Calculated properties

At the r2SCAN, against HSE06's band edges level, interstitial Fe in SnTa2O6 [C2/c] shows a defect's donor level, below the conduction-band bottom of 0.52 eV and a defect's deepest level, from the nearer band edge of 1.31 eV.
According to RPBE, Pd4GeSb(012) surface [No. 62] has a surface energy of 0.74 J/m².
At the r2SCANh level, Sr2TaN3 [C2/c] shows a volume of 17.7 Å³ per atom. Experiment gives Sr2TaN3 (C2/c) a volume of 17.68 Å³/atom (diffraction).
According to DFT (r2SCAN), HgPt2S3 [P-3m1] has a bulk modulus of 70 GPa.
At the DFT (r2SCAN) level, YNi3Sn2 [P6/mmm] shows a computed band gap of 0.00 eV.
According to DFT (r2SCAN), Mg31AuC48 [Cm] has a shear modulus of 64 GPa and a Young's modulus of 162 GPa.
According to DFT (r2SCAN), the Dy-Ni-Sn compound DyNiSn [No. 62] has a density of 9.37 g/cm³, an energy above competing phases of -43 meV/atom and a states at Fermi level of 0.53 per eV per atom.
According to DFT (r2SCAN), fluorine at an interstitial site (F_i) in antiperovskite Sc3InN has a binding energy of one added F atom of 3.36 eV, a volume that one added F atom takes up of 7.0 Å³ and a change of the cell's net moment with one F atom added of 0.00 μB.
At the DFT (r2SCAN) level, Ti4NiSi (titanium nickel silicide) [No. 124] shows a formation energy of -0.47 eV per atom.
According to DFT (r2SCAN), MgCdZn2S4 (magnesium cadmium zinc sulfide) [No. 7] has a volume of 21.7 Å³ per atom.
According to DFT (r2SCAN), the Zr-Al compound Zr3Al2 [No. 136] has a volume of 20.5 Å³ per atom.
According to a hydrogen-like model (on r2SCAN+rVV10's band mass), copper replacing tin (Cu_Sn) in SnGeTe2 [No. 6] (remark: a hydrogen-like estimate) has a defect's acceptor level, above the valence-band top of 0.00 eV.
According to r2SCAN+U, Mn6Au(P3O10)(P2O7)2 [No. 11] has a formation energy of -2.33 eV per atom.
According to DFT (r2SCAN), Ba6La2Al4O15 (barium lanthanum aluminum oxide) [No. 9] has a volume of 15.5 Å³ per atom.
According to DFT (r2SCAN), cubic Laves phase LaAl2 [No. 227] has a density of 4.78 g/cm³, an energy above competing phases of -65 meV/atom, a cohesive energy of 4.25 eV/atom and a states at Fermi level of 0.61 per eV per atom. In experiments on it, the density is 4.74 g/cm³ (X-ray density).
According to hybrid DFT (HSE06), Mg3Te2Se [No. 9] has a computed band gap of 3.15 eV.
According to DFT (r2SCAN), GdNiGe3 (gadolinium nickel germanide) [No. 65] has a formation energy of -0.60 eV per atom.
According to r2SCANh, Cu8TiGe7O8N8 [No. 8] has a computed band gap with spin-orbit coupling of 2.16 eV, a density of 5.05 g/cm³ and an energy above competing phases of 109 meV/atom.
According to hybrid DFT (HSE06), Sr4In6O13 (strontium indium oxide) [No. 45] has a least vertical distance from the electrons' band to the next, near its edge, in HSE06, up to 5 eV of 1.54 eV.
According to hybrid DFT (HSE06), Mo13O33 (molybdenum oxide) [No. 5] has a density of 4.92 g/cm³.
At the r2SCAN+rVV10 level, the (210) surface of ThWSn2 [Pnma] shows a work function of 4.09 eV.
At the DFT (r2SCAN) level, a (11-20)-oriented surface of Co4Ga3Ge (cobalt gallium germanide) [No. 166] shows an adsorption energy of C by r2SCAN of 3.114 eV, an adsorption energy of CH3 by r2SCAN of 1.07 eV and an adsorption energy of C less that of CH3 by r2SCAN of 2.04 eV.
At the r2SCAN+rVV10 level, AgC2N3(11-20) surface [No. 152] shows a surface energy of 0.23 J/m².
At the hybrid DFT (HSE06) level, In7AlP8 (indium aluminum phosphide) [No. 216] shows a computed band gap with spin-orbit coupling of 1.62 eV, a density of 4.48 g/cm³ and an energy above competing phases of 11 meV/atom.
According to hybrid DFT (HSE06), Cd(SH)Br [No. 186] has a computed least direct gap of 3.69 eV and a computed band gap with spin-orbit coupling of 3.61 eV.
According to hybrid DFT (HSE06), Ca5Ga6O14 (calcium gallium oxide) [No. 36] has a net magnetic moment of 0.00 μB per atom.
According to rev-vdW-DF2, KSnBr2F [P21/m] has a volume of 27.4 Å³ per atom.
At the DFT (r2SCAN) level, the (301) surface of Ni2ZnP [Pnma] (no spin) shows a surface energy of 1.42 J/m².
At the the study of doping limits (r2SCAN, against HSE06's band edges) level, BaCaGe [Pnma] shows a n-type doping limit below the conduction-band bottom of -0.72 eV.
According to DFT (r2SCAN), the Fe-Co-Al compound Fe9CoAl4 [No. 166] has a volume of 12.1 Å³ per atom.
At the DFT (PBEsol) level, Zr5RuSb3 (zirconium ruthenium antimonide) [No. 193] shows a volume of 20.7 Å³ per atom.
At the r2SCANh level, Sc3InS6 (scandium indium sulfide) [No. 146] shows a net magnetic moment of 0.00 μB per atom.